Simulation summary

Crystal & Symmetry & System & Functional & Result & expt. \\
\hline
Ni2CuSn & Fm-3m & - & r2SCAN & V/N 13 Å³/atom & volume = 13.05 Å³/atom (diffraction) \\
hafnium tungstate & #164 & ε$_{biax}$ = +2% in the (0001) plane, all other strains zero & rev-vdW-DF2 & calculated minimum direct energy gap 3.679 eV & - \\